When tetragonal LiVPO4 in P4_122, #91 is calculated with derived from harmonic phonons (r2SCAN+U, with PBEsol+U's Born charges), the harmonic heat capacity per volume at 298 K by r2SCAN+U is 2.94 MJ/(m³·K). When monoclinic PtI2 in P2_1/c, #14 (temperature: 300, carriers: electrons, doping: 19) is calculated with r2SCAN meta-GGA, the electrons' deformation potential is 1.6 eV and the electronic permittivity, as AMSET was given it is 7.8. We ran r2SCAN meta-GGA on trigonal Sr3CdTa2O9 in P-3m1, #164 and found that its energy of formation is -3.00 eV per atom. We ran r2SCAN meta-GGA on tetragonal MgAl3Ge in P4/nmm, #129 and found that its energy of formation is -0.05 eV per atom. When wolframite-type MgWO4 in P2/c is calculated with r2SCAN meta-GGA, the electronic permittivity by r2SCAN is 4.10. When trigonal KNa2Nb3O9 in P3c1, #158 is calculated with r2SCAN, of the electrons alone, at long wavelengths, the birefringence is 0.076 and the refractive index is 2.213. We ran DD-r2SCANH with spin-orbit coupling on tetragonal ordered Cs0.5Rb0.5ReO4 in I-4, #82 and found that its excess of the least direct gap over the band gap by DD-r2SCANH is 0.00 eV. When monoclinic CsZnSb2 in P2_1/c, #14 is calculated with r2SCAN meta-GGA, the volume is 38.4 Å³ per atom. When trigonal Cs2O in P-31m, #162 is calculated with r2SCAN+rVV10, the volume is 32.0 Å³ per atom. Measurements on Cs2O (R-3m) find a volume of 33.10 Å³/atom (diffraction). We ran r2SCAN meta-GGA on rhombohedral MgScS2 in R-3m, #166 and found that its ratio of the second-greatest to the greatest of the three principal plasma energies is 1, its mean ε2 of the transitions between bands from 800 to 2500 nm is 1.6, its mean absorption of a small sphere in water from 700 to 1350 nm is 24.3 μm² per μm³ and its mean absorption of a small sphere in water from 400 to 700 nm is 7.3 μm² per μm³. When rhombohedral Ca3Y5As4 in R-3m, #166 is calculated with r2SCAN meta-GGA, the volume is 31.1 Å³ per atom. When Na4Zr2Ge3O12 in R-3c is calculated with r2SCAN meta-GGA, the volume is 13.8 Å³ per atom. As measured, Na4Zr2Ge3O12 (R-3) has a volume of 13.77 Å³/atom (diffraction).